Relaxed structures from a DFT study of interstitial Mo in CdTe (F-43m)

They can include metastable forms and reference structures, such as a clean host or a free molecule. Learned potentials proposed many of the starting structures, and made any amorphous part.

A periodic cell (Cd27MoTe27, charge +2, atomic moments summing to 3.3 μB), relaxed in r2SCAN+rVV10 with forces of up to 0.10 eV/Å left:
55
Lattice="9.7754 0 -9.7754 0 9.7754 -9.7754 9.7754 9.7754 0" pbc="T T T"
Te 11.408 11.424 -17.959
Te 14.646 14.649 -17.96
Te 17.976 17.93 -17.95
Cd 6.555 9.774 -16.321
Te 11.458 8.109 -14.689
Te 8.188 11.419 -14.738
Te 14.663 11.475 -14.671
Te 11.396 14.725 -14.742
Te 14.708 17.931 -14.701
Te 17.983 14.661 -14.633
Cd 6.555 6.575 -13.067
Cd 3.305 9.781 -13.071
Cd 9.737 9.822 -13.078
Cd 13.072 13.305 -13.063
Mo 13.112 9.804 -13.024
Te 4.927 11.401 -11.458
Te 11.466 11.474 -11.469
Te 8.183 14.66 -11.503
Te 11.418 4.866 -11.408
Te 14.715 8.078 -11.422
Te 8.203 8.162 -11.438
Te 17.965 11.422 -11.4
Te 14.751 14.723 -11.391
Te 11.449 17.933 -11.442
Cd 6.586 3.301 -9.784
Cd 9.818 6.549 -9.805
Cd 3.304 6.583 -9.812
Cd 0.055 9.777 -9.819
Cd 6.529 9.78 -9.847
Cd 3.292 12.999 -9.833
Cd 13.083 9.832 -9.729
Cd 9.672 13.221 -9.652
Cd 6.65 16.198 -9.715
Te 8.188 4.935 -8.178
Te 4.931 8.17 -8.168
Te 11.449 8.164 -8.195
Te 8.195 11.346 -8.184
Te 14.747 11.419 -8.182
Te 11.517 14.662 -8.166
Cd 6.727 13.211 -6.7
Cd 9.796 3.3 -6.573
Cd 6.563 6.557 -6.553
Cd 3.288 9.826 -6.631
Cd 9.768 16.221 -6.608
Cd 3.33 3.231 -6.532
Cd 13.077 6.574 -6.545
Cd 9.858 9.778 -6.514
Te 4.962 4.875 -4.953
Te 8.168 8.175 -4.921
Te 11.464 11.404 -4.917
Cd 0.07 3.224 -3.275
Cd 6.545 3.233 -3.316
Cd 3.302 6.362 -3.289
Cd 9.819 6.588 -3.296
Cd 6.63 9.834 -3.278

A periodic cell (Cd27MoTe27, atomic moments summing to 1.8 μB), relaxed in r2SCAN+rVV10 with forces of up to 0.16 eV/Å left:
55
Lattice="9.7754 0 -9.7754 0 9.7754 -9.7754 9.7754 9.7754 0" pbc="T T T"
Te 11.237 11.555 -18.213
Te 14.7 14.519 -17.795
Te 18.101 17.906 -17.782
Cd 9.989 6.56 -16.104
Te 8.123 11.468 -14.782
Te 11.32 14.74 -14.787
Te 14.373 11.372 -14.716
Te 14.687 17.943 -14.712
Te 11.568 8.434 -14.64
Te 17.99 14.671 -14.637
Cd 6.553 6.568 -13.072
Cd 9.737 9.925 -13.107
Cd 12.974 13.233 -13.132
Cd 6.575 13.041 -13.05
Mo 13.677 9.258 -12.827
Te 17.854 11.361 -11.638
Te 11.513 4.99 -11.522
Te 8.193 8.208 -11.479
Te 11.425 11.501 -11.46
Te 14.67 14.704 -11.471
Te 4.93 11.42 -11.435
Te 8.212 14.644 -11.41
Te 11.415 17.945 -11.446
Te 15.1 8.366 -10.788
Cd 9.8 6.521 -9.891
Cd 16.264 12.95 -9.926
Cd 3.279 6.554 -9.82
Cd 6.568 9.805 -9.81
Cd 12.921 9.824 -9.764
Cd 9.847 13.085 -9.714
Cd 6.77 16.055 -9.463
Te 8.077 4.898 -8.348
Te 11.389 8.109 -8.199
Te 4.878 8.208 -8.207
Te 14.63 11.456 -8.18
Te 8.179 11.408 -8.14
Te 11.477 14.724 -8.107
Cd 3.078 9.941 -6.888
Cd 9.708 3.353 -6.65
Cd 6.513 6.527 -6.641
Cd 13.069 6.553 -6.565
Cd 9.892 9.824 -6.569
Cd 16.279 9.802 -6.613
Cd 3.327 3.304 -6.501
Cd 6.593 12.919 -6.357
Te 8.281 8.067 -5.095
Te 5.005 4.879 -4.934
Te 11.455 11.442 -4.904
Cd 6.592 9.567 -3.544
Cd 3.294 0.032 -3.291
Cd 9.783 6.558 -3.271
Cd 0.08 3.279 -3.213
Cd 3.654 6.551 -3.158
Cd 3.307 3.36 -0.102
Cd 9.636 9.767 -0.15

A periodic cell (Cd27MoTe27, charge +3, atomic moments summing to 2.6 μB), relaxed in r2SCAN+rVV10 with forces of up to 0.13 eV/Å left:
55
Lattice="9.7754 0 -9.7754 0 9.7754 -9.7754 9.7754 9.7754 0" pbc="T T T"
Te 11.402 11.453 -17.985
Te 14.644 14.667 -17.98
Te 17.971 17.995 -17.952
Cd 6.526 9.782 -16.291
Cd 13.082 16.326 -16.289
Te 11.454 8.205 -14.693
Te 14.66 11.347 -14.654
Te 8.163 11.451 -14.744
Te 11.421 14.677 -14.718
Te 14.697 17.925 -14.691
Te 17.996 14.681 -14.632
Cd 6.524 6.556 -13.068
Cd 9.607 9.822 -13.06
Mo 13.084 9.758 -13.061
Cd 13.076 13.221 -13.06
Te 11.491 11.339 -11.481
Te 4.924 11.398 -11.458
Te 8.173 14.672 -11.508
Te 11.434 4.894 -11.425
Te 8.168 8.121 -11.422
Te 14.703 8.211 -11.437
Te 17.99 11.462 -11.391
Te 14.728 14.68 -11.41
Te 11.454 17.93 -11.447
Cd 6.516 9.776 -9.855
Cd 6.583 3.317 -9.782
Cd 9.818 6.534 -9.805
Cd 3.302 6.564 -9.845
Cd 6.701 16.205 -9.675
Cd 13.071 9.827 -9.585
Cd 9.609 13.278 -9.586
Te 8.191 4.929 -8.176
Te 4.945 8.127 -8.2
Te 11.431 8.12 -8.155
Te 8.191 11.324 -8.185
Te 11.519 14.68 -8.157
Te 14.755 11.458 -8.149
Cd 3.308 9.828 -6.761
Cd 6.788 13.275 -6.761
Cd 9.723 16.235 -6.656
Cd 9.799 3.308 -6.57
Cd 6.565 6.54 -6.554
Cd 3.316 3.246 -6.502
Cd 9.865 9.777 -6.503
Te 4.95 4.899 -4.938
Te 8.204 8.129 -4.936
Te 11.465 11.4 -4.914
Cd 3.303 0.008 -3.293
Cd 0.095 3.238 -3.286
Cd 6.518 3.241 -3.305
Cd 3.312 6.403 -3.284
Cd 9.857 6.565 -3.294
Cd 6.772 9.829 -3.291
Cd 0.077 0.012 -0.071
Cd 3.297 3.235 -0.086

A periodic cell (Cd27MoTe27, charge +4, atomic moments summing to 1.8 μB), relaxed in r2SCAN+rVV10 with forces of up to 0.24 eV/Å left:
55
Lattice="9.7754 0 -9.7754 0 9.7754 -9.7754 9.7754 9.7754 0" pbc="T T T"
Te 17.993 17.821 -18.071
Te 11.436 11.39 -17.933
Te 14.617 14.619 -17.9
Cd 9.768 6.529 -16.105
Te 11.45 8.162 -14.698
Te 8.23 11.358 -14.698
Te 14.654 11.402 -14.704
Te 11.391 14.59 -14.707
Te 17.889 14.609 -14.71
Te 14.651 17.822 -14.698
Cd 13.024 13.001 -13.089
Cd 19.537 13.063 -13.056
Cd 12.962 6.494 -13.03
Cd 9.774 9.68 -13.024
Cd 16.334 16.257 -13.046
Te 14.607 8.168 -11.507
Te 11.422 11.339 -11.485
Te 17.868 11.404 -11.51
Te 14.664 14.605 -11.495
Te 11.383 4.85 -11.444
Te 8.149 8.079 -11.437
Te 11.332 17.839 -11.417
Te 4.925 11.407 -11.332
Te 8.171 14.681 -11.315
Mo 9.766 16.3 -9.876
Cd 9.768 0.242 -9.843
Cd 12.984 3.3 -9.795
Cd 3.497 6.522 -9.837
Cd 9.759 6.463 -9.819
Cd 15.989 6.539 -9.796
Cd 6.583 9.694 -9.807
Cd 12.949 9.688 -9.813
Cd 9.768 12.732 -9.795
Cd 16.321 13.064 -9.85
Te 14.636 11.371 -8.302
Te 11.287 14.741 -8.317
Te 8.134 4.843 -8.205
Te 11.368 8.074 -8.2
Te 4.905 8.158 -8.147
Te 8.112 11.324 -8.116
Cd 9.77 3.271 -6.612
Cd 6.557 6.491 -6.617
Cd 12.95 6.495 -6.558
Cd 9.777 9.667 -6.572
Cd 6.495 13.006 -6.552
Cd 3.287 9.794 -6.54
Cd 6.255 0.241 -6.324
Cd 3.505 3.005 -6.327
Te 4.884 4.948 -4.924
Te 8.082 8.13 -4.937
Te 11.328 11.368 -4.939
Cd 3.515 0.248 -3.499
Cd 6.332 3.048 -3.508
Cd 9.709 6.455 -3.488
Cd 6.482 9.78 -3.333

A periodic cell (Cd27MoTe27, charge +4, atomic moments summing to 1.8 μB), relaxed in r2SCAN+rVV10 with forces of up to 0.12 eV/Å left:
55
Lattice="9.7754 0 -9.7754 0 9.7754 -9.7754 9.7754 9.7754 0" pbc="T T T"
Te 11.368 11.413 -18.016
Te 14.593 14.698 -18.021
Te 17.903 17.892 -17.936
Cd 12.76 9.775 -16.315
Cd 9.717 12.932 -16.322
Cd 16.266 13.328 -16.338
Cd 19.506 16.326 -16.303
Cd 16.277 19.505 -16.312
Te 14.708 11.345 -14.781
Te 11.384 14.617 -14.786
Te 8.124 11.331 -14.7
Te 14.646 17.891 -14.696
Te 11.369 8.095 -14.644
Te 17.944 14.673 -14.644
Cd 9.722 9.755 -13.071
Cd 6.513 12.922 -13.094
Cd 16.278 16.325 -13.092
Cd 9.79 3.299 -13.023
Cd 9.969 16.05 -12.867
Cd 16.273 9.816 -12.824
Cd 12.828 13.243 -12.845
Te 4.809 11.403 -11.459
Te 11.391 4.909 -11.424
Te 8.152 8.09 -11.436
Te 14.627 8.107 -11.435
Te 11.402 11.31 -11.421
Te 17.953 11.443 -11.403
Te 8.05 14.621 -11.445
Te 14.736 14.645 -11.396
Te 11.367 17.978 -11.448
Cd 6.466 9.749 -10.031
Cd 9.985 13.245 -9.992
Cd 12.825 16.112 -9.995
Cd 9.761 6.497 -9.797
Cd 16.286 6.568 -9.787
Cd 13.069 9.737 -9.754
Cd 19.471 9.76 -9.759
Cd 16.282 12.964 -9.726
Te 8.176 4.829 -8.189
Te 11.386 8.107 -8.197
Te 14.664 11.341 -8.153
Te 4.974 8.199 -8.052
Te 8.03 11.333 -8.11
Te 11.426 14.651 -8.077
Cd 13.046 6.56 -6.557
Cd 6.537 6.234 -6.493
Mo 6.485 9.807 -6.543
Cd 10.003 9.814 -6.544
Cd 13.095 12.967 -6.533
Te 8.031 8.253 -5.011
Te 4.856 4.818 -4.85
Te 11.412 11.449 -4.864
Cd 3.244 6.496 -3.28
Cd 13.049 9.758 -3.349
Cd 3.219 3.279 -0.064

A periodic cell (Cd27MoTe27, charge +3, atomic moments summing to 2.6 μB), relaxed in r2SCAN+rVV10 with forces of up to 0.15 eV/Å left:
55
Lattice="9.7754 0 -9.7754 0 9.7754 -9.7754 9.7754 9.7754 0" pbc="T T T"
Te 11.428 11.398 -17.967
Te 14.685 14.612 -17.955
Te 17.964 17.866 -17.92
Cd 12.865 9.777 -16.267
Cd 9.768 12.96 -16.31
Cd 16.341 13.161 -16.294
Cd 13.119 16.275 -16.305
Cd 16.332 19.491 -16.308
Te 8.178 11.329 -14.695
Te 14.755 11.294 -14.692
Te 11.428 14.615 -14.741
Te 14.716 17.865 -14.68
Te 11.431 8.059 -14.645
Te 17.998 14.608 -14.639
Cd 9.764 9.71 -13.082
Cd 6.558 12.953 -13.106
Cd 16.337 16.266 -13.081
Cd 13.116 19.502 -13.083
Cd 9.961 16.147 -12.906
Cd 16.331 9.783 -12.787
Cd 12.878 13.205 -12.836
Te 4.897 11.391 -11.45
Te 11.466 4.865 -11.411
Te 8.205 8.051 -11.428
Te 14.685 8.067 -11.375
Te 11.445 11.266 -11.422
Te 18.02 11.417 -11.365
Te 8.118 14.617 -11.445
Te 14.763 14.626 -11.39
Te 11.446 17.948 -11.415
Cd 6.57 9.76 -9.998
Cd 10.05 13.23 -10.017
Cd 12.969 16.188 -9.886
Cd 9.841 6.471 -9.787
Cd 3.294 13.014 -9.807
Cd 6.567 3.206 -9.73
Cd 0.012 9.734 -9.738
Cd 13.112 9.725 -9.727
Cd 6.566 16.274 -9.739
Te 8.208 4.852 -8.165
Te 4.916 8.147 -8.157
Te 11.461 8.069 -8.16
Te 8.135 11.274 -8.103
Te 14.724 11.345 -8.145
Te 11.47 14.621 -8.093
Cd 3.357 3.191 -6.525
Cd 6.574 6.368 -6.517
Mo 6.537 9.698 -6.521
Cd 10.027 9.77 -6.513
Cd 9.785 16.269 -6.515
Te 4.923 4.842 -4.89
Te 8.168 8.18 -4.886
Te 11.487 11.404 -4.854
Cd 3.317 6.476 -3.261
Cd 0.083 3.249 -3.237

A periodic cell (Cd27MoTe27, charge +2, atomic moments summing to 3.4 μB), relaxed in r2SCAN+rVV10 with forces of up to 0.10 eV/Å left:
55
Lattice="9.7754 0 -9.7754 0 9.7754 -9.7754 9.7754 9.7754 0" pbc="T T T"
Te 11.32 11.324 -17.971
Te 14.596 14.591 -17.905
Te 17.865 17.767 -17.847
Cd 6.574 9.782 -16.302
Cd 13.011 9.826 -16.299
Cd 13.001 16.22 -16.286
Cd 9.795 6.502 -16.184
Cd 16.236 13.073 -16.171
Te 14.52 18.04 -14.76
Te 11.35 8.23 -14.652
Te 8.096 11.515 -14.728
Te 11.395 14.59 -14.679
Te 14.682 11.325 -14.616
Te 17.889 14.69 -14.4
Cd 12.885 6.5 -13.1
Cd 6.346 6.879 -13.074
Cd 9.795 9.991 -13.085
Cd 13.126 13.059 -13.051
Cd 9.761 16.217 -13.051
Te 11.103 4.897 -11.44
Mo 8.119 5.048 -11.415
Te 14.54 7.986 -11.387
Te 8.115 8.367 -11.403
Te 17.898 11.001 -11.418
Te 4.772 11.507 -11.422
Te 11.441 11.505 -11.385
Te 8.107 14.642 -11.407
Te 14.897 14.637 -11.367
Te 11.459 17.757 -11.428
Cd 13.039 9.798 -9.852
Cd 12.866 3.291 -9.762
Cd 16.341 12.646 -9.77
Cd 9.763 13.094 -9.76
Cd 6.46 16.216 -9.755
Cd 3.344 6.492 -9.717
Cd 9.852 6.893 -9.688
Cd 6.435 9.998 -9.727
Cd 9.824 19.268 -9.707
Te 8.112 4.9 -8.403
Te 4.884 8.221 -8.169
Te 14.607 11.34 -8.1
Te 8.125 11.517 -8.081
Te 11.394 14.688 -8.123
Te 11.482 8.278 -8.032
Cd 9.768 3.288 -6.632
Cd 6.434 6.493 -6.625
Cd 3.232 3.29 -6.523
Cd 9.653 9.799 -6.49
Te 8.134 7.991 -4.97
Te 4.83 4.91 -4.912
Te 11.401 11.357 -4.932
Cd 6.456 3.311 -3.271
Cd 6.404 9.49 -3.33
Cd 9.692 12.675 -3.252
Cd 3.182 0.022 -3.184

A periodic cell (Cd27MoTe27, charge +2, atomic moments summing to 3.3 μB), relaxed in r2SCAN+rVV10 with forces of up to 0.14 eV/Å left:
55
Lattice="9.7754 0 -9.7754 0 9.7754 -9.7754 9.7754 9.7754 0" pbc="T T T"
Te 11.397 11.388 -17.974
Te 14.68 14.64 -17.912
Te 17.931 17.879 -17.922
Cd 16.322 13.078 -16.28
Cd 13.046 16.249 -16.295
Cd 16.291 19.472 -16.297
Cd 9.845 12.939 -16.206
Cd 12.901 9.967 -16.123
Te 11.424 8.086 -14.662
Te 8.084 11.373 -14.669
Te 14.629 17.893 -14.657
Te 14.758 11.385 -14.63
Te 11.418 14.637 -14.646
Te 17.946 14.66 -14.63
Cd 9.949 9.955 -13.175
Cd 12.998 12.942 -13.082
Cd 16.303 16.323 -13.096
Cd 13.057 6.508 -12.979
Cd 9.795 16.261 -13
Te 11.376 4.902 -11.381
Te 14.691 8.106 -11.381
Te 8.142 8.228 -11.395
Te 17.983 11.338 -11.426
Te 4.843 11.451 -11.439
Te 8.165 14.639 -11.394
Te 14.701 14.583 -11.367
Te 11.438 17.899 -11.422
Te 11.445 11.384 -11.325
Cd 13.033 3.313 -9.768
Mo 6.542 6.57 -9.787
Cd 6.54 10.046 -9.772
Cd 16.3 12.794 -9.764
Cd 9.805 13.08 -9.754
Cd 6.537 16.259 -9.765
Cd 9.785 19.477 -9.775
Cd 9.799 6.528 -9.731
Cd 3.219 6.557 -9.742
Cd 13.049 9.687 -9.746
Te 8.103 4.794 -8.127
Te 11.397 8.109 -8.102
Te 4.958 8.209 -8.146
Te 14.628 11.324 -8.1
Te 8.222 11.444 -8.084
Te 11.454 14.658 -8.123
Cd 3.283 3.251 -6.495
Cd 9.825 9.785 -6.482
Cd 9.769 16.269 -6.535
Cd 6.53 6.546 -6.394
Te 4.88 4.887 -4.877
Te 8.214 8.128 -4.866
Te 11.423 11.418 -4.872
Cd 13.036 9.782 -3.27
Cd 0.028 3.263 -3.243
Cd 6.524 3.299 -3.246
Cd 6.555 9.705 -3.224

A periodic cell (Cd27MoTe27, charge +1, atomic moments summing to 4 μB), relaxed in r2SCAN+rVV10:
55
Lattice="9.7754 0 -9.7754 0 9.7754 -9.7754 9.7754 9.7754 0" pbc="T T T"
Te 11.462 11.473 -17.997
Te 17.803 17.834 -18.013
Te 14.672 14.601 -17.909
Mo 9.906 9.589 -16.429
Te 8.172 11.346 -14.701
Te 14.66 11.356 -14.672
Te 11.426 14.628 -14.654
Te 17.91 14.62 -14.681
Te 14.654 17.863 -14.672
Te 11.473 8.04 -14.56
Cd 9.793 9.741 -12.962
Cd 6.504 13.01 -13.027
Cd 13.062 13.007 -13.036
Cd 16.291 16.251 -13.049
Te 4.92 11.298 -11.459
Te 11.367 4.822 -11.435
Te 8.135 8.09 -11.417
Te 14.664 8.12 -11.428
Te 11.427 11.38 -11.403
Te 17.913 11.362 -11.426
Te 8.194 14.579 -11.447
Te 14.662 14.633 -11.412
Te 11.4 17.879 -11.407
Cd 9.775 6.493 -9.785
Cd 6.531 9.723 -9.763
Cd 13.025 9.735 -9.776
Cd 9.797 12.991 -9.755
Cd 16.29 13.005 -9.806
Cd 13.029 16.261 -9.786
Te 8.126 4.856 -8.18
Te 4.867 8.106 -8.157
Te 11.403 8.093 -8.165
Te 8.153 11.347 -8.164
Te 14.648 11.38 -8.179
Te 11.392 14.649 -8.15
Cd 9.789 3.322 -6.541
Cd 6.518 6.503 -6.544
Cd 13.025 6.488 -6.535
Cd 3.275 9.749 -6.53
Cd 9.771 9.725 -6.537
Cd 16.207 9.748 -6.535
Cd 6.537 12.966 -6.52
Cd 12.999 12.992 -6.549
Cd 9.752 16.257 -6.523
Te 4.918 4.796 -4.951
Te 8.144 8.092 -4.91
Te 11.398 11.346 -4.919
Cd 9.786 6.505 -3.281
Cd 6.535 9.741 -3.292
Cd 13.004 9.724 -3.293
Cd 9.759 12.972 -3.307
Cd 3.39 6.334 -3.185
Cd 3.4 3.312 -0.162
Cd 6.433 6.347 -0.144
Cd 9.781 9.756 -0.041

A periodic cell (Cd27MoTe27, atomic moments summing to 1.7 μB), relaxed in r2SCAN+rVV10 with forces of up to 0.11 eV/Å left:
55
Lattice="9.7754 0 -9.7754 0 9.7754 -9.7754 9.7754 9.7754 0" pbc="T T T"
Cd 13.002 13.015 -19.475
Te 17.984 17.787 -17.952
Te 11.363 11.339 -17.892
Te 14.622 14.679 -17.896
Cd 9.751 13.004 -16.282
Cd 16.209 13.014 -16.277
Cd 19.418 16.12 -16.23
Cd 16.404 19.364 -16.246
Te 11.422 7.949 -14.699
Te 8.178 11.293 -14.659
Te 11.373 14.645 -14.669
Te 14.608 11.347 -14.647
Te 17.707 14.665 -14.556
Te 14.556 17.999 -14.636
Cd 9.746 3.391 -13.017
Cd 9.787 9.626 -13.049
Cd 6.606 12.913 -12.963
Cd 12.99 13.014 -13.045
Cd 16.091 16.346 -12.951
Cd 12.938 6.358 -12.893
Te 14.658 8.027 -11.467
Te 11.376 11.312 -11.452
Te 18.007 11.342 -11.508
Te 11.444 17.984 -11.492
Te 8.095 8.095 -11.379
Te 8.181 14.654 -11.449
Te 4.87 11.412 -11.344
Te 14.551 14.62 -11.331
Te 11.272 4.891 -11.191
Cd 6.667 3.293 -9.947
Cd 12.963 9.623 -9.881
Cd 9.696 12.931 -9.853
Cd 6.516 16.233 -9.799
Cd 9.779 19.499 -9.792
Cd 6.483 9.748 -9.748
Cd 12.918 16.331 -9.743
Cd 9.667 6.582 -9.582
Te 15.089 10.952 -8.573
Te 11.24 14.606 -8.229
Te 8.037 4.851 -8.054
Te 4.856 8.096 -8.131
Te 11.352 8.233 -8.053
Te 8.078 11.407 -8.136
Cd 13.772 12.796 -7.184
Cd 12.995 6.546 -6.499
Cd 3.225 9.72 -6.501
Cd 6.468 6.567 -6.403
Cd 9.854 10.052 -6.422
Mo 2.482 4.604 -5.728
Te 11.527 11.863 -4.999
Te 8.211 8.222 -4.929
Te 4.979 4.86 -4.685
Cd 3.177 0.262 -3.34
Cd 9.774 6.567 -3.274
Cd 6.499 9.732 -3.269

A periodic cell (Cd27MoTe27, atomic moments summing to 1.7 μB), relaxed in r2SCAN+rVV10 with forces of up to 0.10 eV/Å left:
55
Lattice="9.7754 0 -9.7754 0 9.7754 -9.7754 9.7754 9.7754 0" pbc="T T T"
Cd 12.892 12.92 -19.509
Te 14.525 14.683 -17.995
Te 17.9 17.855 -17.914
Te 11.46 11.179 -17.832
Cd 9.92 12.988 -16.309
Cd 16.161 13.075 -16.319
Te 8.116 11.468 -14.775
Te 14.565 17.901 -14.753
Te 17.866 14.629 -14.703
Te 11.402 8.034 -14.579
Te 14.668 11.352 -14.637
Te 11.451 14.544 -14.532
Cd 9.842 9.93 -13.191
Cd 16.162 16.234 -13.148
Cd 9.796 16.256 -13.009
Cd 13.121 12.963 -12.895
Te 7.728 8.57 -11.827
Te 4.772 11.458 -11.463
Te 11.302 4.743 -11.433
Te 14.645 8.121 -11.407
Te 17.968 11.315 -11.388
Te 8.123 14.627 -11.418
Te 11.451 17.864 -11.404
Te 11.406 11.345 -11.338
Te 14.77 14.616 -11.325
Cd 9.476 7.229 -10.333
Cd 3.321 6.505 -9.764
Cd 9.771 13.054 -9.77
Cd 9.8 19.457 -9.761
Cd 6.759 3.298 -9.712
Cd 13.127 9.787 -9.713
Cd 6.329 9.9 -9.736
Mo 11.068 5.669 -8.911
Te 8.534 4.956 -8.251
Te 8.049 11.466 -8.175
Te 14.751 11.474 -8.16
Te 11.419 14.658 -8.155
Te 4.995 8.045 -8.105
Te 11.371 8.294 -8.036
Cd 6.767 6.426 -6.571
Cd 3.319 3.304 -6.527
Cd 12.884 6.469 -6.483
Cd 16.274 9.746 -6.537
Cd 9.662 9.908 -6.489
Cd 9.775 16.267 -6.508
Cd 3.338 9.591 -6.42
Te 4.953 4.944 -4.935
Te 8.202 8.132 -4.859
Te 11.425 11.447 -4.947
Cd 6.487 3.257 -3.29
Cd 12.984 9.771 -3.308
Cd 9.696 12.95 -3.331
Cd 3.272 6.391 -3.17
Cd 6.541 9.739 -3.243
Cd 6.499 6.495 -0.022

A periodic cell (Cd27MoTe27, charge +2, atomic moments summing to 3.3 μB), relaxed in r2SCAN+rVV10 with forces of up to 0.11 eV/Å left:
55
Lattice="9.7754 0 -9.7754 0 9.7754 -9.7754 9.7754 9.7754 0" pbc="T T T"
Te 11.463 11.395 -17.903
Te 14.667 14.649 -17.921
Te 17.918 17.859 -17.923
Cd 16.293 13.041 -16.293
Te 11.412 8.118 -14.655
Te 14.688 11.367 -14.69
Te 11.414 14.61 -14.658
Te 17.915 14.652 -14.671
Te 14.654 17.955 -14.668
Te 8.166 11.398 -14.603
Cd 9.79 3.286 -13.045
Cd 6.608 6.541 -13.032
Cd 9.8 9.731 -13.021
Cd 13.038 12.869 -13.029
Mo 13.036 16.344 -13.028
Te 17.901 11.396 -11.466
Te 11.404 4.869 -11.41
Te 8.148 8.145 -11.376
Te 14.653 8.115 -11.422
Te 4.927 11.417 -11.367
Te 11.377 11.368 -11.378
Te 14.657 14.608 -11.403
Te 8.156 14.652 -11.401
Te 11.412 17.961 -11.401
Cd 13.039 3.286 -9.791
Cd 9.789 6.5 -9.798
Cd 13.025 9.727 -9.802
Cd 9.777 13.041 -9.77
Cd 6.593 3.18 -9.697
Cd 3.268 6.547 -9.67
Cd 6.543 9.789 -9.747
Cd 9.624 0.179 -9.625
Te 11.369 8.141 -8.16
Te 14.602 11.392 -8.167
Te 11.403 14.651 -8.151
Te 8.146 4.899 -8.145
Te 4.923 8.147 -8.131
Te 8.147 11.422 -8.144
Cd 6.67 0.181 -6.666
Cd 9.707 3.185 -6.588
Cd 13.029 6.54 -6.62
Cd 3.255 3.287 -6.502
Cd 0.03 6.503 -6.49
Cd 6.506 6.503 -6.494
Cd 3.267 9.732 -6.489
Cd 9.755 9.785 -6.54
Te 4.886 4.873 -4.887
Te 8.146 8.143 -4.914
Te 11.37 11.414 -4.926
Cd 3.264 0.193 -3.258
Cd 3.256 6.495 -3.261
Cd 9.692 6.543 -3.257
Cd 6.495 9.729 -3.27
Cd 6.506 3.291 -3.25
Cd 6.489 6.502 -0.032

A periodic cell (Cd27MoTe27, charge +3, atomic moments summing to 2.6 μB), relaxed in r2SCAN+rVV10 with forces of up to 0.14 eV/Å left:
55
Lattice="9.7754 0 -9.7754 0 9.7754 -9.7754 9.7754 9.7754 0" pbc="T T T"
Te 11.465 11.399 -17.901
Te 14.678 14.62 -17.943
Te 17.917 17.83 -17.925
Cd 13.034 9.739 -16.245
Te 11.416 8.115 -14.653
Te 14.676 11.389 -14.68
Te 17.931 14.627 -14.684
Te 11.41 14.693 -14.665
Te 8.168 11.403 -14.597
Te 14.617 17.845 -14.623
Cd 6.727 6.549 -13.034
Cd 9.82 9.735 -13.029
Cd 13.041 12.892 -13.026
Mo 13.03 16.265 -13.035
Te 17.897 11.4 -11.479
Te 11.406 4.869 -11.414
Te 14.649 8.11 -11.425
Te 8.172 8.178 -11.357
Te 4.921 11.403 -11.373
Te 11.389 11.385 -11.391
Te 8.136 14.626 -11.389
Te 14.65 14.711 -11.414
Te 11.456 17.851 -11.44
Cd 9.805 6.501 -9.813
Cd 13.028 9.729 -9.823
Cd 9.777 13.029 -9.773
Cd 6.545 9.805 -9.744
Cd 9.567 0.218 -9.569
Cd 6.646 3.152 -9.645
Cd 3.265 6.548 -9.553
Te 11.354 8.168 -8.178
Te 14.593 11.395 -8.169
Te 8.147 4.935 -8.146
Te 4.937 8.179 -8.108
Te 8.148 11.427 -8.141
Te 11.387 14.624 -8.131
Cd 6.731 0.222 -6.723
Cd 13.039 6.545 -6.73
Cd 9.671 3.176 -6.622
Cd 3.255 3.284 -6.48
Cd 0.041 6.501 -6.477
Cd 6.487 6.502 -6.481
Cd 9.754 9.801 -6.54
Cd 6.515 13.031 -6.518
Te 4.882 4.872 -4.882
Te 8.122 8.168 -4.933
Te 11.38 11.396 -4.916
Cd 3.268 0.181 -3.254
Cd 0.034 3.285 -3.271
Cd 6.486 3.286 -3.252
Cd 3.256 6.492 -3.261
Cd 9.581 6.55 -3.251
Cd 6.471 9.732 -3.269
Cd 3.258 3.28 -0.036
Cd 6.476 6.497 -0.044

A periodic cell (Cd27MoTe27, charge +3, atomic moments summing to 2.7 μB), relaxed in r2SCAN+rVV10 with forces of up to 0.12 eV/Å left:
55
Lattice="9.7754 0 -9.7754 0 9.7754 -9.7754 9.7754 9.7754 0" pbc="T T T"
Cd 13.027 13.038 -19.5
Cd 16.339 16.341 -19.545
Te 11.401 11.389 -17.925
Te 17.906 17.951 -17.906
Te 14.688 14.65 -17.716
Cd 9.77 6.564 -16.335
Cd 9.826 13.039 -16.302
Te 11.424 8.11 -14.668
Te 8.158 11.455 -14.652
Te 14.666 11.578 -14.661
Mo 14.66 14.533 -14.668
Te 17.72 14.648 -14.689
Te 14.665 17.872 -14.663
Te 11.609 14.651 -14.641
Cd 9.748 9.747 -13.139
Cd 19.505 13.035 -13.023
Cd 9.782 16.341 -12.989
Cd 6.647 6.748 -12.906
Cd 12.801 12.814 -12.799
Te 14.638 14.647 -11.61
Te 11.417 4.845 -11.418
Te 14.663 8.105 -11.426
Te 17.924 11.389 -11.402
Te 4.898 11.454 -11.396
Te 8.151 14.669 -11.401
Te 11.421 17.95 -11.422
Te 8.246 8.204 -11.301
Te 11.276 11.219 -11.282
Cd 9.776 6.393 -9.774
Cd 3.216 6.564 -9.782
Cd 6.407 9.747 -9.802
Cd 16.303 13.035 -9.821
Cd 9.776 13.087 -9.776
Cd 9.777 19.545 -9.775
Cd 13.14 9.751 -9.749
Te 11.304 8.202 -8.252
Te 8.268 11.218 -8.278
Te 14.651 11.453 -8.155
Te 11.397 14.669 -8.154
Te 8.132 4.846 -8.135
Te 4.882 8.108 -8.126
Cd 6.755 12.812 -6.747
Cd 12.91 6.756 -6.643
Cd 6.546 0.093 -6.541
Cd 3.259 3.308 -6.515
Cd 6.516 6.482 -6.516
Cd 3.228 9.777 -6.547
Cd 9.804 9.751 -6.417
Te 4.887 4.885 -4.888
Te 8.128 8.107 -4.89
Te 11.394 11.453 -4.901
Cd 6.516 3.306 -3.26
Cd 3.257 6.481 -3.261
Cd 3.234 0.092 -3.233
Cd 6.556 9.762 -3.221
